Calculated properties

Ag$_2$Sr$_2$AsPO$_8$ (space group Amm2), uniaxially strained by -1% along [010]; PET-MAD-S 1.6 (machine-learned potential); energy difference ΔE with respect to the unstrained lattice: 0.448 meV per atom; uniaxial normal stress (compression negative): -0.947 GPa
AuLaS$_2$ (space group P2$_1$/m), uniaxially strained by +1.2% along [100]; PET-OMat-S (machine-learned potential) (remark: doubtful); energy difference ΔE with respect to the unstrained lattice: 0.579 meV per atom; uniaxial normal stress (compression negative): 0.482 GPa
LuYPSbO$_8$ (space group I$\bar{4}$m2); r2SCAN meta-GGA; static relative permittivity: 13.2
NbK$_2$SbO$_6$ (space group Fm$\bar{3}$m), with the lattice vectors of K$_2$NbBiO$_6$; DSH; calculated band gap E$_g$: 3.97 eV
TaMoN (space group P4/nmm); rev-vdW-DF2 (remark: without LO-TO splitting); highest phonon wavenumber at q = 0 (without LO–TO splitting): 601 cm⁻¹
Ca2LaGaN (space group P4/mmm); r2SCAN meta-GGA; density: 4.223 g/cm^3; average nearest-neighbour interatomic distance: 2.648 Å; length of lattice vector a: 4.854 Å; c-axis lattice parameter: 5.054 Å; ⟨d$_{NN}$⟩ (Ga site, 12-fold coordination): 3.480 Å
Na2Mg2SbP (space group P4mm), 1 + 1 superlattice; r2SCAN meta-GGA; E$_{form}$: -0.68 eV per atom
Al$_2$MoTi (space group Imm2); vdW-DF-cx; density of states N(E) averaged over approximately E$_F$ ± 0.2 eV: 0.732 states/eV per atom; average v$_F$: 2.575 10⁵ m/s
Sn$_2$CdPbSe$_4$ (space group C2/m); DSH+SOC; calculated band gap E$_g$: 0.45 eV
Gd$_3$C (space group Immm); r2SCAN meta-GGA; lowest q = 0 optical phonon frequency ν$_{opt}$ (minus sign if imaginary): 69.36 cm⁻¹
Al$_2$Pt$_4$ZrY (space group P$\bar{6}$m2); r2SCAN meta-GGA; electron-phonon resistivity at 300 K: 22.5 μΩ cm
TaNbP2 (space group Pmm2), -0.75% biaxial strain in the (010) plane; DFT (PBEsol); calculated band gap E$_g$: 0.00 eV
B$_3$N$_2$P (space group R32); TPSS (remark: doubtful: it includes the strain energy of another functional's geometry); E$_{form}$: -0.61 eV per atom
BAl3P3As (space group P3m1); DD-RSH-CAM; calculated band gap E$_g$: 1.31 eV
NiPt$_4$Co (space group P4/mmm); HISS (remark: without LO-TO splitting); highest phonon wavenumber at q = 0 (without LO–TO splitting): 249 cm⁻¹
Cu2O (space group Pn-3m), +3% uniaxial strain along [110], other dimensions held; B3LYP; calculated lowest direct band-gap energy E$_{dir}$: 2.404 eV [observed: unstrained Cu2O (Pn-3m): band gap = 2.1 eV (direct)]
ScInAu$_2$Se$_3$S (space group P1); r2SCAN-L (remark: doubtful: it includes the strain energy of another functional's geometry); E$_{form}$: -0.71 eV per atom
2H-tungsten(IV) selenide, uniaxially strained by +1% along [11$\bar{2}$0]; PBEsol on HSE06 bands+SOC (remark: doubtful); μ$_n$ (⊥ stress, avg., 300 K): 197.8 cm²/(V s) [observed: unstrained WSe2 (P63/mmc): electron mobility = 100 cm²/(V s)]
AgPdSc$_2$ (space group Fm$\bar{3}$m); r2SCAN+rVV10; E$_{form}$: -0.59 eV per atom
Pt$_4$Mo (space group I4/m); HSE12; volume per atom: 14.9 A^3/atom
gamma′-trinickel aluminide (space group Pm$\bar{3}$m), (001)-plane biaxial strain: -0.8%; r2SCAN+rVV10; volume per atom: 10.8 A^3/atom
ordered CdGe$_{0.5}$Si$_{0.5}$As$_2$ (space group I$\bar{4}$2m); DFT-LDA; density of states N(E) averaged over approximately E$_F$ ± 0.2 eV: 0.170 states/eV per atom
hexagonal close-packed nickel; HSE06 hybrid DFT (remark: doubtful: the cell isn't fully relaxed); volume per atom: 11.7 A^3/atom [observed: Ni (Fm-3m): volume = 10.94 Å³/atom (293 K, diffraction)]
AgSn2Te3 (space group Immm); DFT (PBEsol); volume per atom: 28.0 A^3/atom